PBEsol run on W2MoO9 in Cmmm, +0.8% biaxial strain in the (001) plane finished: volume = 15 A^3/atom
LDA run on gallium nitride in No. 187 (remark: doubtful: it relaxed to a cell whose proportions differ from the given one's by over 8%) finished: volume = 13 A^3/atom [observed: GaN (P63mc): volume = 11.52 Å³/atom (diffraction)]
PBEsol run on BaSrHgAs2 in No. 156, +1.5% uniaxial strain parallel to [1-100] finished: volume = 30 A^3/atom
LDA run on alpha-Sn in Fd-3m, +1.5% biaxial strain in the (001) plane finished: volume = 35 A^3/atom [observed: unstrained Sn (Fd-3m): volume = 34.19 Å³/atom (diffraction)]
GFN1-xTB (tight binding) run on GeSi5 in No. 156 finished: volume = 22 A^3/atom
PBEsol run on InBiS2 in No. 156 finished: volume = 36 A^3/atom
vdW-DF-C09 run on NiP2SnSe6 in No. 5 finished: volume = 24 A^3/atom
PET-OMat-S (machine-learned potential) run on Cu2InScO4 in P-3m1, +1.5% biaxial strain in the (11-20) plane finished: volume = 14 A^3/atom
PBEsol run on Pb2ZrTiO6 in P4/mmm, at 2.5 GPa finished: volume = 13 A^3/atom
PBE run on Sr3Ti2HfO9 in P4/mmm, +0.75% biaxial strain in the (001) plane finished: volume = 13 A^3/atom
LDA run on AlGaMgO4 in No. 160 finished: volume = 10 A^3/atom
PBEsol run on NaLiTe2 in P3m1 finished: volume = 28 A^3/atom
PBEsol run on K2AuGaCl6 in Fm-3m finished: volume = 25 A^3/atom
PBE run on InAlTe2 in No. 166, +1.2% uniaxial strain parallel to [11-20] finished: volume = 29 A^3/atom
PET-OMat-S (machine-learned potential) run on Fe2CoNiB2 in Pma2, +1% biaxial strain in the (001) plane finished: volume = 9 A^3/atom
PBEsol run on WMoO6 in No. 225 finished: volume = 14 A^3/atom
PBE run on SnSi3 in No. 160 finished: volume = 24 A^3/atom
r²SCAN run on PbSn3S4 in No. 166, under 3 GPa finished: volume = 24 A^3/atom
PBEsol run on YAlN2 in No. 166, under 12 GPa finished: volume = 11 A^3/atom
MACE-MPA-0+D3(BJ) (machine-learned potential) run on Mg2GaAl3O8 in Cm, -1.2% uniaxial strain along [010] finished: volume = 10 A^3/atom
PBEsol run on GeSb2S2Te2 in No. 8 finished: volume = 28 A^3/atom
LDA run on rutile vanadium dioxide in No. 136 finished: volume = 9 A^3/atom [observed: volume = 9.77 Å³/atom (diffraction)]
PET-MAD-S 1.6 (machine-learned potential) run on body-centered cubic gold finished: volume = 18 A^3/atom [observed: Au (Fm-3m): volume = 16.96 Å³/atom (diffraction)]
CHGNet 0.3.0 (machine-learned potential) run on Hf2Ti3N5 in Immm, +0.8% biaxial strain in the (001) plane finished: volume = 11 A^3/atom